Q: What does PBE give for VTaC2 (space group R-3m) (+2.25% uniaxial strain along [0001])?
A: The atomic volume is 10 Å³/atom.

Task: estimate the rSCAN result for isoferroplatinum (FePt₃) (remark: not the ground state).
Answer: atomic volume 15 Å³/atom
Experimentally, it has a volume of 14.42 Å³/atom (diffraction).

Task: estimate the PBEsol result for TiMoN₂ (titanium molybdenum nitride) (space group No. 174).
Answer: atomic volume 10 Å³/atom

Q: What does PBE+U give for Sr₂FeP₂O₈ (space group No. 12)?
A: The atomic volume is 15 Å³/atom.

Task: estimate the PBEsol result for Ta₂S₅ (tantalum sulfide) (space group No. 59).
Answer: atomic volume 27 Å³/atom

Task: estimate the PET-OMat-S (machine-learned potential) result for MnP-type iron monophosphide (space group No. 62) (-2% (010) biaxial strain).
Answer: atomic volume 11 Å³/atom
In experiments on unstrained FeP (Pnma), the volume is 11.80 Å³/atom (diffraction).

Task: estimate the PBEsol result for KLaSn₂O₆ (potassium lanthanum tin oxide) (space group No. 123) (+1.6% (100) biaxial strain).
Answer: atomic volume 14 Å³/atom

Q: What does PBE+D3(BJ) give for Hg₄SSeTe₂ (space group No. 6)?
A: The atomic volume is 32 Å³/atom.